Simulation summary

| Crystal | Space group | Case | Method | Remark | Result | expt. |
|---|---|---|---|---|---|---|
| Hf3GeO8 | Pmm2 | - | MACE-MPA-0 (machine-learned potential) | - | ΔHf -3.12 eV/atom | - |
| LiBSe2 | R3m | - | PBEsol | without LO-TO splitting | highest-frequency Γ mode without LO–TO splitting 788 cm⁻¹ | - |
| ordered Mg0.5Cd0.5Cl2 | - | two-dimensional structure | PBE | - | ionization potential (IP) 7.96 eV | - |
| vanadium mononitride | P4/nmm | - | WC | - | DOS at EF 0.774 states/eV per atom; mean magnitude of the group velocity on the Fermi surface 4.513 10⁵ m/s | - |
| KNbO3 | Pm-3m | +0.75% biaxial strain in the (001) plane | PBE | - | mean atomic volume 13.3 Å³/atom | unstrained KNbO3 (P4mm): volume 12.98 Å³/atom (diffraction) |
| SnSi6C7 | R3m | -2.4% uniaxial strain along [0001] | PBEsol | - | E_strain 10.16 meV atom⁻¹; uniaxial stress (tension positive) -12.22 GPa | - |
| CoRh2CuAl8 | Cmmm | -1% biaxial strain in the (100) plane | CHGNet 0.3.0 (machine-learned potential) | - | E_strain 1.390 meV atom⁻¹; mean biaxial stress (tension positive) -1.355 GPa | - |
| CuAu-I-type PtMn | - | - | SCAN | doubtful: the run may have ended in a false, metastable or unconverged electronic or spin state | DOS near EF (about ±0.4 eV) 0.353 states/eV per atom; maximum local spin moment 3.995 μ_B | ordered moment 4.3 μB (for Mn, neutron diffraction) |
| Hf2SSe3 | - | sheet | PBE | - | ΔHf -1.40 eV/atom | - |
| ordered Mg0.5Zn0.5O | P3m1 | +3% biaxial strain in the (0001) plane, other dimensions held | PBE | - | hole effective mass (harmonic mean over directions) 0.882 m0; E_strain 18.51 meV atom⁻¹; mean biaxial stress (tension positive) 7.632 GPa | - |
| Hf3ZrO8 | Amm2 | +2% uniaxial strain along [001] | MACE-MPA-0 (machine-learned potential) | - | mean atomic volume 11.6 Å³/atom | - |
| Sc2Ni2Sn | P4/mbm | - | r²SCAN | doubtful: it includes the strain energy of another functional's geometry | ΔHf -0.61 eV/atom | - |
| SnSi4Ge5 | I-4m2 | -2.4% biaxial strain in the (001) plane | PBE | without LO-TO splitting | highest-frequency Γ mode without LO–TO splitting 399 cm⁻¹ | - |
| PbZnSeTe | P3m1 | - | PBE0@PBE | - | calculated energy band gap 1.82 eV | - |
| Hf2MoCN2 | P3m1 | -1% biaxial strain in the (0001) plane | PBE | - | DOS near EF (about ±0.2 eV) 0.324 states/eV per atom; E_strain 3.178 meV atom⁻¹; mean biaxial stress (tension positive) -4.567 GPa | - |
| MnAsO4F | Pnma | - | PBE+U | - | ΔHf -1.78 eV/atom | - |
| Ti2Ni2GeSi | P21/m | +1% biaxial strain in the (010) plane | PBEsol | - | mean atomic volume 13.3 Å³/atom | - |
| ordered HgSe0.5Te0.5 | C2/m | - | PBEsol | - | DOS near EF (about ±0.2 eV) 0.419 states/eV per atom | - |
| InGaSe2 | - | sheet | PBE+D3 | - | average two-dimensional elastic modulus E2D 55.64 N/m | - |
| titania | Fm-3m | on the lattice of ZrO2 | GW (G0W0@PBE) | - | calculated energy band gap 1.81 eV | unstrained TiO2 (phase not stated): band gap 3.03 eV (0 K) |
| Hf3WO8 | P-4m2 | - | PBE | - | ΔHf -2.86 eV/atom | - |
| Ta3Ti5Si8 | Pmm2 | - | PBEsol | - | calculated energy band gap 0.00 eV | - |
| Cs2Na2Sb2O5 | Cm | -1% biaxial strain in the (010) plane | MACE-MPA-0 (machine-learned potential) | - | E_strain 0.531 meV atom⁻¹; mean biaxial stress (tension positive) -0.340 GPa | - |
| BaCr2SnO6 | P4/mmm | - | PET-OMat-S (machine-learned potential) | - | mean atomic volume 12.1 Å³/atom | - |
| MgCd2Zn2S5 | R3m | at 2 GPa | PBE | without LO-TO splitting | highest-frequency Γ mode without LO–TO splitting 387 cm⁻¹ | - |
| rock-salt PbSe | Fm-3m | - | PET-MAD-S 1.6 (machine-learned potential) | - | arithmetic mean of the Voigt and Reuss shear moduli 22.01 GPa; isotropic Young's modulus in the Voigt–Reuss–Hill (VRH) scheme 57.21 GPa; C11 111.7 GPa; C12 15.48 GPa; C44 12.24 GPa; VRH Poisson's ratio 0.299 | shear modulus 25.3 GPa (300 K, ultrasonic pulse-echo), Young's modulus 65.2 GPa (300 K, ultrasonic pulse-echo), C11 123.7 GPa (rock salt, 298 K), C12 19.3 GPa (300 K), C44 16 GPa (cubic), Poisson's ratio 0.29 (300 K, ultrasonic pulse-echo) |
| vanadium ditelluride | - | two-dimensional structure | MACE-MPA-0 (machine-learned potential) | - | average two-dimensional elastic modulus E2D 35.87 N/m | - |
| 2H-tungsten diselenide | P63/mmc | -3.6% uniaxial strain along [0001], other dimensions held | LDA (VWN) | - | calculated lowest direct bandgap 1.491 eV | unstrained WSe2 (P63/mmc): smallest direct gap 1.69 eV (0 K, reflectance of the A exciton) |
| zinc-blende GaAs | F-43m | -3% uniaxial strain along [001] | Tersoff (force field) | - | mean atomic volume 22.3 Å³/atom | unstrained GaAs (F-43m): volume 22.59 Å³/atom (diffraction) |
| FeNiB2 | P21/c | - | PBE | - | net magnetic moment μ 0.05 μB per atom | - |
| rhombohedral barium titanium oxide | R3m | -1.6% biaxial strain in the (0001) plane | LDA | - | mean atomic volume 12.0 Å³/atom | unstrained BaTiO3 (R3m): volume 12.84 Å³/atom (diffraction) |
| barium hydride | Fm-3m | - | MACE-MPA-0+D3(BJ) (machine-learned potential) | - | mean atomic volume 20.3 Å³/atom | BaH2 (Pnma): volume 18.54 Å³/atom (diffraction) |